Calculated properties

With GGA-PBE, we obtain for δ′-NbN (space group P63/mmc) a bulk elastic modulus of 306 GPa. Experiment gives NbN (hexagonal epsilon-NbN, P63/mmc) a bulk modulus of 373.3 GPa (ceramic, 300 K, ultrasonic interferometry).
With rev-vdW-DF2, we obtain for ScB$_{2}$N$_{3}$ (space group R$\bar{3}$c) (remark: without LO-TO splitting) an ω$_{max}$(Γ) of 1174 cm-1.
Calculations on ordered Hf$_{0.25}$Zr$_{0.75}$O$_{2}$ (space group P$\bar{4}$m2) with GGA-PBEsol (remark: doubtful: it includes the strain energy of another functional's geometry) yield a heat of formation of -3.52 eV/atom.
With GGA-PBE, we obtain for CdZnSSe (space group P3m1) (-1% biaxial strain in the (0001) plane) a lowest Γ-point phonon frequency excluding acoustic modes (imaginary reported as negative) of 46.14 cm-1.
Calculations on BaLiAgGeSe$_{4}$ (space group I$\bar{4}$) (+1% [001] uniaxial strain) with GGA-PBEsol (remark: doubtful) yield an ε(0) of 11.2.
Calculations on MoReS$_{3}$Se (space group Pmm2) (+1.6% [010] uniaxial strain) with rev-vdW-DF2 yield a largest Mo–ligand distance in the first coordination shell of 2.545 Å and an average lateral strain of -0.138 %.
With GW (G0W0 from PBE), we obtain for ordered Na$_{0.75}$Li$_{0.25}$S (space group P$\bar{6}$m2) (-1% [0001] uniaxial strain) a calculated lowest direct band-gap energy E$_{dir}$ of 2.847 eV.
Calculations on GeAs$_{2}$S$_{2}$Te$_{2}$ (space group I$\bar{4}$m2) with GGA-PBE yield a mean atomic volume of 24.1 Å³/atom.
With GGA-PBEsol, we obtain for PdNi$_{6}$Cu$_{2}$Sn$_{3}$ (space group P$\bar{3}$m1) (pressurized to 1.5 GPa) a ΔV/V$_{0}$ of -0.831 %.
With PET-OMat-S (machine-learned potential), we obtain for Ta$_{2}$Al$_{3}$C$_{4}$ (space group P6$_{3}$/mmc) (pressurized to 10 GPa) a mean atomic volume of 10.8 Å³/atom.
Calculations on SnSi$_{2}$Ge$_{3}$ (space group I$\bar{4}$m2) with GFN1-xTB (tight binding) yield an elastic tensor component C$_{44}$ of 35.73 GPa, a Poisson's ratio (Voigt–Reuss–Hill average) of 0.312, an empirically estimated Vickers hardness of 4.759 GPa, a polycrystalline longitudinal sound velocity of 5.098 km/s, an aggregate shear-wave velocity V$_{S}$ of 2.667 km/s and a Θ$_{D}$ (elastic) of 305.7 K.
With GGA-PBE, we obtain for half-Heusler lithium zinc phosphide (-1% (001) biaxial strain) a harmonic average of the effective mass of holes over crystal directions of 0.223 m0.